Calculated properties

- BaPt$_{3}$Se$_{4}$ [P4/m]: HSE06 hybrid DFT calculated least direct gap 2.16 eV
- CaI$_{2}$Li$_{2}$Te [R3m]: HSE06 hybrid DFT calculated least direct gap 4.55 eV
- ClGaTe [Pnnm]: r2SCAN+D4 calculated least direct gap 2.72 eV
- B$_{3}$Br$_{2}$Li$_{2}$N$_{3}$ [P321]: HSE06 hybrid DFT calculated least direct gap 4.96 eV
- F$_{2}$O$_{2}$RbV [Amm2]: HSE06 hybrid DFT calculated least direct gap 4.50 eV
- F$_{5}$KMg$_{2}$ [P$\bar{6}$2m]: r2SCAN meta-GGA calculated least direct gap 7.13 eV
- Cl$_{4}$O$_{2}$SZr [P$\bar{1}$]: HSE06 hybrid DFT calculated least direct gap 3.49 eV
- InS [P4$_{1}$22]: HSE06 hybrid DFT calculated least direct gap 1.98 eV; vs measured: InS (β, orthorhombic): smallest direct gap 2.58 eV
- O$_{7}$Sn$_{2}$Ta$_{2}$ [I4$_{1}$md]: HSE06 hybrid DFT calculated least direct gap 2.74 eV
- AsKTe$_{2}$ [R$\bar{3}$m]: HSE06 hybrid DFT calculated least direct gap 1.62 eV
- defect chalcopyrite Ga$_{2}$HgSe$_{4}$ [I$\bar{4}$]: HSE06 hybrid DFT calculated least direct gap 1.90 eV; vs measured: smallest direct gap 1.95 eV (thiogallate, 300 K, optical)
- K$_{2}$NaP [F$\bar{4}$3m]: r2SCAN+rVV10 calculated least direct gap 1.60 eV
- In$_{2}$MgSe$_{4}$ [P$\bar{4}$2m]: HSE06 hybrid DFT calculated least direct gap 2.03 eV
- CaIn2Te4 [I-42m]: HSE06 hybrid DFT calculated least direct gap 1.56 eV
- monoclinic LiO$_{2}$Y [P2$_{1}$/c]: HSE06 hybrid DFT calculated least direct gap 5.79 eV, density 4.11 g/cm³, energy above competing phases 11 meV/atom; vs measured: LiO2Y (phase not stated): density 4.12 g/cm³
- CsO$_{6}$Te$_{2}$Y [P$\bar{3}$]: HSE06 hybrid DFT calculated least direct gap 4.87 eV
- BaSn2S5 [Fd-3m]: HSE06 hybrid DFT calculated least direct gap 2.91 eV
- PdNb2O6 [Immm]: HSE06 hybrid DFT calculated least direct gap 1.71 eV
- Li3WO3N [P63mc]: HSE06 hybrid DFT calculated least direct gap 5.95 eV, calculated band gap with spin-orbit coupling 5.66 eV
- NNbO [Pca2$_{1}$]: HSE06 hybrid DFT calculated least direct gap 2.33 eV; vs measured: NNbO (P21/c): band gap 2.1 eV (film)
- AsC$_{2}$Mg$_{2}$N$_{3}$ [C2]: HSE06 hybrid DFT calculated least direct gap 3.07 eV
- Ga$_{2}$Se$_{6}$Sr$_{3}$ [C2/c]: HSE06 hybrid DFT calculated least direct gap 3.14 eV
- chalcopyrite CdSnAs2 [I-42d]: HSE06 hybrid DFT calculated least direct gap 0.28 eV; vs measured: band gap 0.23 eV (chalcopyrite, infrared absorption)
- K2B4O7 [P-1]: HSE06 hybrid DFT calculated least direct gap 6.42 eV
- Br$_{2}$HK$_{3}$ [P$\bar{3}$m1]: HSE06 hybrid DFT calculated least direct gap 5.06 eV
- RbSeO2F [Cmc21]: HSE06 hybrid DFT calculated least direct gap 4.23 eV
- BBaNdO$_{4}$ [Pm]: HSE06 hybrid DFT (remark: 4f levels left out) calculated least direct gap 4.83 eV
- half-Heusler TiIrSb [F-43m]: HSE06 hybrid DFT calculated least direct gap 2.54 eV; vs measured: smallest direct gap 2.4 eV (powder, diffuse reflectance)
- GaO$_{4}$V [I$\bar{4}$]: HSE06 hybrid DFT calculated least direct gap 5.28 eV
- InKO$_{8}$Se$_{2}$ [R$\bar{3}$]: HSE06 hybrid DFT calculated least direct gap 5.08 eV
- KNaAl2Te4 [I422]: r2SCAN meta-GGA calculated least direct gap 2.00 eV
- AgF$_{3}$Zn [Pm$\bar{3}$m]: HSE06 hybrid DFT calculated least direct gap 4.57 eV